Calculated properties

| Compound | Symmetry | Case | Theory | Remark | Result | expt. |
|---|---|---|---|---|---|---|
| Zr3Ti2NbN6 | P3m1 | C substituting for N (site 3 of 6), 4.17% C | OFR2 | - | density of states within about 0.4 eV of the Fermi energy 0.380 states/eV per atom | - |
| monoclinic indium niobate | - | ruthenium-for-indium substitution, 1 out of 4 | DFT (PBEsol) | - | net spin magnetization integrated over the cell 1 μ_B; maximum atom-resolved spin moment 0.653 μ_B | - |
| hexagonal ditantalum nitride | P-31m | - | r2SCAN+SOC | doubtful: it includes the strain energy of another functional's geometry | E_f -1.0 eV atom⁻¹ | formation enthalpy = -270.7 kJ/mol (298.15 K, combustion bomb calorimetry) |
| monoclinic ScAlTa2O8 | P2/m | zinc-for-aluminum substitution, 1 out of 4 | HSE06 hybrid DFT | doubtful: the moment doesn't fit the electron count, so bands are partly filled on this k-mesh | theoretical largest spacing between adjacent energy levels near the Fermi level 3.639 eV; theoretical occupied-unoccupied gap 0.000 eV; net spin magnetization integrated over the cell 0.501 μ_B; maximum atom-resolved spin moment 0.040 μ_B | - |
| monoclinic MgAu3Cu | C2/c | neutral gold-on-magnesium antisite, 30-atom cell, chemical potentials of the pure elements | r2SCAN meta-GGA | - | formation enthalpy 1.3 eV | - |
| cubic RuCoCuAl (110) | F-43m | 8.2 Å thick film | HSE06 hybrid DFT | doubtful: it includes the strain energy of another functional's geometry | E_surf 1.5 J/m2 | - |
| orthorhombic RbLiBr2 | Immm | neutral lithium vacancy, simulation box of 40 atoms | DFT (PBEsol) | - | net spin magnetization integrated over the cell 1 μ_B; maximum atom-resolved spin moment 0.328 μ_B | - |
| tetragonal MgMn5O8 | I-4m2 | iron-for-manganese substitution (site 1 of 2), 1 out of 10 | SCAN+rVV10 | not the ground state | substitutional energy 1.3 eV | - |